DFT results

With r2SCAN+rVV10, we obtain for GeSi6C3 in R3m (at 1.5 GPa) (remark: doubtful: the cell's symmetry or starting geometry may have kept it from a lower structure) a volumetric change of -3.193 %. With PET-MAD-S 1.6 (machine-learned potential), we obtain for Sr2Zn3Ga4Si in P-4m2, No. 115 a lowest q = 0 optical phonon frequency ν_opt (minus sign if imaginary) of -42.84 cm^-1. With DFT (r2SCAN), we obtain for Y3Ru4Sb in R-3m, No. 166 a formation energy from the elements of -0.37 eV/atom. Calculations on Mo2Co3Ag2 in R3m, No. 160 with DFT-PBEsol yield a magnetic moment of 0.44 μ_B/atom. Calculations on Ag2CuSiTe4 in I-42m, No. 121 with r2SCAN-L yield a density of states N(E) averaged over approximately E_F ± 0.2 eV of 0.530 states/eV per atom. Calculations on MgSnPSb in I212121, No. 24 with DFT (LDA) (remark: doubtful: it includes the strain energy of another functional's geometry) yield a formation energy from the elements of -0.15 eV/atom. Calculations on Mn2AlSi in I4/mmm (spins alternating (001) planes) with r2SCAN-L yield a magnetic moment of 0.14 μ_B/atom. Calculations on FeTa2TeS5 in Cm, No. 8 with rVV10 yield a volume per atom of 21.0 A^3/atom. With hybrid DFT (HSE06), we obtain for BaCa2Al in Cmcm, No. 63 a Debye temperature (elastic) of 212.0 K. Calculations on Ba2TiSnO6 in P4/mmm, No. 123 (on the lattice of Ba2ZrSnO6) with DFT-PBEsol (remark: without LO-TO splitting) yield a top zone-centre optical mode of 600 cm^-1. Calculations on Hg2ZnTe3 in P-3m1, No. 164 with DFT (r2SCAN) yield a volume per atom of 26.7 A^3/atom. With DFT-PBEsol, we obtain for L10 NiMn (on the lattice of RuMn) a magnetic moment of 0.00 μ_B/atom. With MACE-MPA-0 (machine-learned potential), we obtain for InAl3As4 in P2/c, No. 13 a formation energy from the elements of -0.16 eV/atom. Calculations on MgNbVO6 in Cm, No. 8 with RPA@r2SCAN yield a formation energy from the elements of -2.66 eV/atom. Calculations on C14H8Se2 in P21/c, No. 14 with DFT (LDA) yield an electron effective mass m* of 2.17 m_0. With hybrid DFT (HSE06), we obtain for H2Ca2O3 in P-3m1, No. 164 (-0.8% uniaxial strain along [11-20]) an onset of the high-absorption region (α ≥ 10/μm) of 6.694 eV, a reflectivity R(λ = 589 nm) of 6.277 %, an index of refraction at 589 nm of 1.669, an imaginary refractive index (589 nm) of 0.000, an index of refraction at 193 nm of 2.026 and an imaginary refractive index (193 nm) of 0.082. Calculations on Zr4WMn5 in P4/mmm, No. 123 (on the lattice of Ti4WMn5) with WC yield a magnetic moment of 0.05 μ_B/atom. With r2SCAN+D4, we obtain for C2H2N6O4 in P21/c a volume per atom of 10.9 A^3/atom. As measured, it has a volume of 11.47 Å³/atom (293 K, diffraction). Calculations on Ag2FeSnS4 in Fmm2, No. 42 with HSEsol yield a maximum site-projected spin moment of 3.418 μB. Calculations on aluminium titanate in Pnnm, No. 58 (+2% biaxial strain in the (010) plane) with hybrid DFT (HSE06) yield a theoretical band gap of 5.58 eV. Calculations on calcium hydride fluoride in F-43m, No. 216 with DFT (r2SCAN) yield a median optical transition energy E_med of 9.298 eV. With DFT-PBEsol, we obtain for Hf3O5 in C2/c a volume per atom of 12.5 A^3/atom. With r2SCAN+D3(BJ), we obtain for Mo2W2S7Te in P3m1, No. 156 a formation energy from the elements of -0.89 eV/atom. With DFT-PBEsol, we obtain for TaSn2 in P6222, No. 180 a density of states N(E) averaged over approximately E_F ± 0.2 eV of 0.504 states/eV per atom, a Hill-averaged shear modulus G_H of 75.25 GPa, a Young's modulus (Voigt–Reuss–Hill average) of 189.0 GPa, an E − E(Fddd) of 100.6 meV/atom, a Poisson's ratio (Hill) of 0.256 and a longitudinal sound speed in the polycrystalline material of 4.473 km/s. With PET-OMAD-S (machine-learned potential), we obtain for Sc6PtS2 in P-62m a lowest q = 0 optical phonon frequency ν_opt (minus sign if imaginary) of 77.19 cm^-1. Calculations on TiCuAl2 in P4/mmm, No. 123 (on the lattice of TiPtAl2) with TPSS yield a density of states N(E) averaged over approximately E_F ± 0.2 eV of 0.542 states/eV per atom and a Fermi-surface average of v_F of 4.036 10⁵ m/s. Calculations on L21 TiFe2Ga (-0.75% biaxial strain in the (001) plane) with DFT-PBEsol yield a volume per atom of 11.8 A^3/atom. In the lab, unstrained TiFe2Ga (Fm-3m) shows a volume of 12.54 Å³/atom (diffraction). With DFT (r2SCAN), we obtain for sodium cyanamide in C2/m, No. 12 (-1% biaxial strain in the (001) plane) (remark: doubtful: the differences between the cells may be largely numerical noise or rounding) a theoretical minimum direct energy gap of 3.998 eV. Calculations on MgHg5Te6 in P3m1, No. 156 (+0.5% uniaxial strain along [11-20]) with DFT (r2SCAN) yield a unit-cell edge length a of 4.631 Å, a lattice parameter c of 22.77 Å, a density of 7.012 g/cm^3, an average nearest-neighbour interatomic distance of 2.837 Å, a shortest Mg–neighbor distance in the first coordination shell of 2.807 Å and a longest center-to-vertex distance in the Mg coordination polyhedron of 2.816 Å. With HISS, we obtain for AlAg in Pmma, No. 51 (remark: doubtful) a Fermi-surface average of v_F of 9.360 10⁵ m/s. With SG4, we obtain for orthorhombic SrCuO2 (at 5 GPa) a density of states N(E) averaged over approximately E_F ± 0.2 eV of 0.170 states/eV per atom. With hybrid DFT (HSE06), we obtain for cadmium metasilicate in Pnma, No. 62 a theoretical minimum direct energy gap of 4.388 eV. In the lab, CdSiO3 (P21/c) shows a band gap of 5.1 eV (powder, 10 K, synchrotron UV-VUV luminescence excitation edge).